In the lab, LaCuOS (P4/nmm) shows a volume of 17.00 Å³/atom (diffraction). Calculations on lanthanum copper oxysulfide (P-6m2, No. 187) with DFT (PBE) yield an atomic volume of 20.5 Å^3/atom.
With PBE0@PBE, we obtain for a (11-20) slab of C3Si (R3m, No. 160) (5.7 Å thin film) a calculated VBM–CBM gap of 1.91 eV.